DFT results

Na2ZnF4 (Pbca)
functional: DFT (r2SCAN)
heat of formation: -2.81 eV atom⁻¹

tetragonal CsPbI3 (P4/mmm, tetragonal)
functional: r2SCAN+rVV10
atomic volume: 45.1 Å³/atom
experiment: CsPbI3 (Pnma): volume = 47.46 Å³/atom (295 K, diffraction)